F$_6$GePb (R-3) was studied in DD-r2SCANH with spin-orbit coupling, where its calculated E$_{gap}$ equals 8.8 eV. Hf$_2$IrMn$_3$ (R-3m) was studied in r2SCAN, from the optical spectrum, where its free-carrier plasma energy equals 2.00 eV. the CrPd (111) surface (Cmcm) was studied in DFT-r2SCAN, where its surface energy equals 1.6 J m-2. Within DFT-r2SCAN, the Al$_2$AsGe$_4$Y$_3$Zn$_2$ (11-5) surface (P2/m) is found to have a surface energy of 0.9 J m-2. AuAs₂Te₂ (R3̄m, rhombohedral) was studied in r2SCAN+rVV10, where its magnetic moment per atom equals 0.0 Bohr magnetons per atom. Within r2SCAN+rVV10, NaS$_2$Sn (Fd-3m) is found to have a net transport spin polarization along the majority-spin direction of 0.00 %, a root-mean-square Fermi speed ⟨v_F²⟩^(1/2) of 3.62 10⁵ m/s, a lowest intraband plasma frequency over all polarization directions of 2.94 eV, a product of bulk resistivity and electron mean free path of 21.2 10⁻¹⁶ Ω m², a minimum ρλ over the transport axes of 21.2 10⁻¹⁶ Ω m² and a resistivity × electron MFP, worst axis of 21.2 10⁻¹⁶ Ω m². BeCFSc (R-3m) was studied in DFT-HSE06, where its calculated E$_{gap}$ equals 2.2 eV. SSe$_2$Zr (P2$_1$/m) was studied in r2SCAN+rVV10, where its V/N equals 23 Å³/atom. TiAl3B8 (P6/mmm) was studied in DFT-r2SCAN, where its calculated density equals 3.52 g/cm3, its decomposition energy (negative if stable) equals 37 meV/atom, its E$_{coh}$ equals 5.70 eV atom⁻¹ and its total density of states (TDOS) at E$_F$ equals 0.16 per eV per atom. Within r2SCAN+U, Ni3O4 (Cmmm) is found to have a MFP above which phonons contribute half of κ$_L$ at 300 K from the Boltzmann transport equation with r²SCAN+U of 59.2 nm and a four-phonon scattering fraction for heat-carrying modes at 300 K from the Boltzmann transport equation with r2SCAN+U of 3.5 %. Within anisotropic Eliashberg theory in r2SCAN, AgAlGa (P3m1) (spin-orbit: if heavy) is found to have an anisotropic Eliashberg T$_c$ (r2SCAN, with any spin-orbit correction) of 1.1 K. NaLi2Ca3Mg3SbAs2Te3 (P4/nmm) was studied in DFT-r2SCAN, where its modulus of rigidity equals 27 GPa and its Young modulus equals 65 GPa. Within DFT-r2SCAN, CuAu2TaSe4 (P-42m) is found to have a bulk modulus K of 34 GPa. alpha-germanium telluride (R3m) (temperature: 900, bands: hse06, carriers: electrons, doping: 19) was studied in r2SCAN's bands fitted to HSE06's (with spin-orbit coupling), where its input bandgap (HSE06+SOC) equals 0.63 eV. Br$_6$Sb$_2$Sc$_6$Se (P-31m) was studied in DFT-r2SCAN, where its principal plasma energy ratio ħω_p,mid/ħω_p,max equals 1, its planar-surface α$_s$ equals 66 %, its luminous transmittance in daylight (200 nm film) equals 7 %, its −ε′/ε″ (555 nm) equals 0.00, its reflectivity R(λ = 555 nm) equals 18 % and its polarised reflectance contrast ΔR at 555 nm equals 13 points. CuPd$_3$Zn$_4$ (P4/mmm) (spin-restricted) was studied in DFT-r2SCAN, where its calculated density equals 9.86 g/cm3, its E$_{coh}$ equals 3.22 eV atom⁻¹ and its total density of states (TDOS) at E$_F$ equals 0.265 per eV per atom. O$_6$V$_2$W (P4$_2$/mnm) was studied in r2SCAN+U, where its bulk modulus K equals 226 GPa. the BaO$_3$Zn$_2$ (010) surface (Immm) was studied in DFT-r2SCAN, where its surface energy equals 0.8 J m-2. Be$_2$GaO$_6$V (P-1) was studied in G0W0 with spin-orbit coupling, where its calculated E$_{gap}$ equals 3.4 eV. B$_2$CoMn (Pmn2$_1$) was studied in PBEsol, quasi-harmonic to first order, where its orientationally averaged linear TEC α at T = 300 K (GGA-PBEsol) equals 6.5 10⁻⁶/K, its PBEsol mean coefficient of linear thermal expansion (CLTE) between 300 and 1000 K equals 8.0 10⁻⁶/K, its thermodynamic Gruneisen parameter γ$_{th}$ from PBEsol at T = 300 K equals 1.49 and its thermal pressure coefficient αK_T at 300 K (PBEsol) equals 5.76 MPa/K. OF2 (Aea2) was studied in HSEsol, where its V/N equals 20 Å³/atom. Within Boltzmann equation in the hybrid HSE06, β-AlGaO$_3$ (temperature: 300) is found to have an average κ$_L$ at 300 K (HSE06, BTE) of 25.66 W m-1 K-1, a HSE06 lattice thermal conductivity along the least conductive direction at 300 K of 19.4 W m-1 K-1, a ratio of κ$_L$ along the most conductive direction to that along the least conductive at 300 K (Boltzmann transport, HSE06) of 1.79, a mode-averaged relative phonon linewidth ⟨Γ/ω⟩ (HSE06 + BTE, 300 K) of 0.95 % and a proportion of lattice thermal conductivity due to interband phonon tunnelling at 300 K (Boltzmann transport, HSE06) of 1.12 %. Within DFT-r2SCAN, La4Ir2Sn3Ge2 (C2/m) is found to have a calculated density of 8.46 g/cm3, a decomposition energy (negative if stable) of 54 meV/atom, an E$_{coh}$ of 5.17 eV atom⁻¹ and a total density of states (TDOS) at E$_F$ of 0.60 per eV per atom. Within r2SCAN+rVV10, Cd4As2Br3 (Pa-3) is found to have a calculated density of 5.54 g/cm3, a decomposition energy (negative if stable) of -11 meV/atom and an E$_{coh}$ of 2.38 eV atom⁻¹. Within DFT-HSE06, GeO$_2$ (germanium dioxide) (I4$_1$/amd) is found to have a calculated lowest direct bandgap of 5.21 eV, a bandgap calculated with spin–orbit coupling (SOC) of 4.56 eV, a calculated density of 5.62 g/cm3 and a decomposition energy (negative if stable) of 67 meV/atom. In the lab, GeO2 (rutile, P42/mnm) shows a band gap of 4.68 eV (10 K, optical absorption) and a band gap of 4.6 eV. In the lab, GeO2 (tetragonal, P42/mnm) shows a density of 6.239 g/cm³ (298 K). Br$_4$Cl$_2$Fe$_4$O$_{10}$PbSr$_6$ (Pmm2) was studied in HSE06 with spin-orbit coupling where it matters, at 300 K (remark: without spin-orbit coupling), where its m*$_{DOS}$,h (HSE06) equals 1.63 m_0. Within r2SCAN+U, with HSE06's ε∞, CrVO$_4$ (chromium vanadate) (C2/m) is found to have an ω$_{max}$(Γ) with LO–TO splitting of 971 cm-1 and a static birefringence of 7.72. Within DFT-r2SCAN, AlGe$_5$Ni$_3$Zn (Immm) is found to have a formation energy from the elements of -0.1 eV atom⁻¹. CsBaP (Pnma) was studied in DFT-r2SCAN, where its V/N equals 39 Å³/atom. Within G₀W₀@r2SCAN, TlGeO3 (Pm-3m) is found to have a band narrowing at E$_F$ from r2SCAN to G0W0 of -6 %, a r2SCAN+G0W0 occupied QP bandwidth of 12.62 eV and a Fermi-level renormalisation factor Z from single-shot GW on r²SCAN of 0.63. Within r2SCAN+rVV10, Cl$_2$F$_{24}$GeIn$_4$P$_4$ (C2) is found to have a bulk modulus K of 14 GPa. MgRb$_6$Sn$_6$Tl$_6$ (R-3) was studied in DFT-r2SCAN, where its magnetic moment per atom equals 0.0 Bohr magnetons per atom.